{"formula": "WVS4", "sg": "P-6m2", "xc": "PBE+D3(BJ)", "volume [Å³ per atom]": 16.9}
{"formula": "hieratite (potassium silicofluoride)", "case": "+3% biaxial strain in the (001) plane", "xc": "PET-OMat-S (machine-learned potential)", "energy relative to the unstrained cell [meV/atom]": 2.662, "mean in-plane stress, positive in tension [GPa]": 0.870}
{"formula": "ZrSnS4", "sg": "P2/m", "case": "+1% uniaxial strain along [001]", "xc": "HSE06", "computed smallest direct gap [eV]": 1.260}
{"formula": "CaTi2S4", "sg": "I4_1/amd, tetragonal", "xc": "PET-OMat-S (machine-learned potential)", "energy of formation [eV per atom]": -1.48}
{"formula": "WS2", "case": "sheet", "xc": "optB86b-vdW", "electron affinity [eV]": 3.96}
{"formula": "yttrium monoaluminate", "sg": "I4/mcm, tetragonal", "xc": "PBEsol", "volume [Å³ per atom]": 10.0, "experimental value": "YAlO3 (P63/mmc): volume 12.34 Å³/atom (diffraction)"}
{"formula": "Ba3ZrSn2O9", "sg": "Cmmm, orthorhombic", "xc": "PBE", "mean electron mass [electron masses]": 0.29}
{"formula": "Fe2CoPt3Ni2", "sg": "Pmm2, orthorhombic", "xc": "EAM (force field)", "bulk modulus [GPa]": 198}
{"formula": "wurtzite magnesia", "sg": "P6_3mc, hexagonal", "xc": "HSE06@PBE", "computed band gap [eV]": 5.15, "experimental value": "MgO (magnesia, Fm-3m): band gap 7.8 eV"}
{"formula": "TiTaRu2", "sg": "P4/mmm, tetragonal", "case": "+0.5% biaxial strain in the (001) plane", "xc": "PBEsol", "volume [Å³ per atom]": 14.8}
{"formula": "PAsO4", "sg": "Pnma", "case": "-1.6% biaxial strain in the (001) plane", "xc": "PBE+rVV10L", "hole mass (harmonic mean over directions) [m_e]": 2.575}
{"formula": "RuNiSi2", "sg": "P2_1, monoclinic", "xc": "PBEsol", "energy of formation [eV per atom]": -0.69}
{"formula": "ZrTiSi2", "sg": "Pmmn, orthorhombic", "xc": "optB88-vdW", "density of states within about 0.2 eV of the Fermi level [states/eV per atom]": 0.433}
{"formula": "rhombohedral bismuth triselenide", "xc": "revPBE+D3(BJ)", "bulk modulus [GPa]": 48, "experimental value": "bulk modulus 53 GPa (rhombohedral tetradymite, 300 K, high-pressure powder XRD)"}
{"formula": "4H-barium ruthenium trioxide", "sg": "P6_3/mmc, hexagonal", "case": "+3% biaxial strain in the (0001) plane", "xc": "PBE", "energy relative to the unstrained cell [meV/atom]": 17.28, "mean in-plane stress, positive in tension [GPa]": 6.015}
{"formula": "MgCdSn2O6", "sg": "R3", "xc": "MACE-MPA-0 (machine-learned potential)", "lowest optical phonon at the zone centre (negative if imaginary) [cm⁻¹]": 115.9}
{"formula": "Ca3AsF3", "sg": "Pm-3m, cubic", "xc": "LDA", "energy of formation [eV per atom]": -2.69}
{"formula": "MnGe4Se2Te3", "sg": "I4mm, tetragonal", "xc": "PET-OMat-S (machine-learned potential)", "volume [Å³ per atom]": 25.4}
{"formula": "Zn4TeSe2S", "sg": "P-42m, tetragonal", "xc": "PET-OMat-S+D3(BJ) (machine-learned potential)", "elastic constant C44 [GPa]": 38.10, "Poisson's ratio (Hill average)": 0.308, "longitudinal speed of sound in a polycrystal [km/s]": 4.310, "transverse speed of sound in a polycrystal [km/s]": 2.272, "elastic Debye temperature [K]": 265.4}
{"formula": "Co", "sg": "Fm-3m", "xc": "PBEsol", "density of states within about 0.2 eV of the Fermi level [states/eV per atom]": 1.141, "mean Fermi velocity [10⁵ m/s]": 3.750, "spin polarisation near the Fermi level [%]": -73.99, "shear modulus (Hill average) [GPa]": 115.4, "Young's modulus (Hill average) [GPa]": 299.0, "elastic constant C11 [GPa]": 333.7, "experimental value": "Young's modulus 199.7 GPa (β (fcc), 298 K), C11 225 GPa (298 K); Co (P63/mmc): shear modulus 75 GPa"}
{"formula": "α-magnesium dihydride", "xc": "WC", "remark": "doubtful: it includes the strain energy of another functional's geometry", "energy relative to the Pbcn structure [meV/atom]": 1.80}
{"formula": "SrCaHf2O6", "sg": "P4/mmm, tetragonal", "xc": "PBEsol+U", "computed smallest direct gap [eV]": 3.954}
{"formula": "Cd4ZnS2Se3", "sg": "Imm2, orthorhombic", "xc": "AM05", "energy of formation [eV per atom]": -0.59}
{"formula": "HfVN2", "sg": "P-6m2, hexagonal", "case": "-1.2% biaxial strain in the (0001) plane", "xc": "PET-OMat-S (machine-learned potential)", "volume [Å³ per atom]": 10.0}